YInAlN3 (yttrium indium aluminum nitride) (P2_1, monoclinic), +1.2% shear, axes [100] and [010] by optB86b-vdW => calculated electronic band gap 2.1 eV
Zr3Ge3N8 (P-6) by r²SCAN+rVV10 => directionally averaged hole effective mass (harmonic mean) 1.328 m₀
Y3In2Al2GaN8 (Cm, monoclinic), -2.4% [100] uniaxial strain by PBE0+D3(BJ) => calculated electronic band gap 3.1 eV
intermetallic AlCu (R-3m, rhombohedral) by EAM (force field) => volume 14 Å³/atom [lab value: AlCu (C2/m): volume 14.03 Å³/atom (diffraction)]
BaSrGe2O6 (P4/mmm, tetragonal) by PBE => c44 136.3 GPa
HfTiO4 (hafnium titanium oxide) (P4/nbm, tetragonal), Pban symmetry before relaxation by PW91 => E_f -3.3 eV atom⁻¹ [lab value: HfTiO4 (orthorhombic alpha-PbO2 type, disordered, Pbcn): formation enthalpy -2034 kJ/mol (powder, 298 K, oxide-melt solution calorimetry with tabulated oxide enthalpies)]
In2GaAlO6 (indium gallium aluminum oxide) (Cm, monoclinic), biaxial ε∥ = +3%, (001) plane by LDA => E_strain 14.11 meV per atom, average in-plane normal stress (+ tensile, − compressive) 6.630 GPa
rutile RuO2, +0.5% [001] uniaxial strain by PBEsol => volume 10 Å³/atom [lab value: unstrained RuO2 (P42/mnm): volume 10.46 Å³/atom (diffraction)]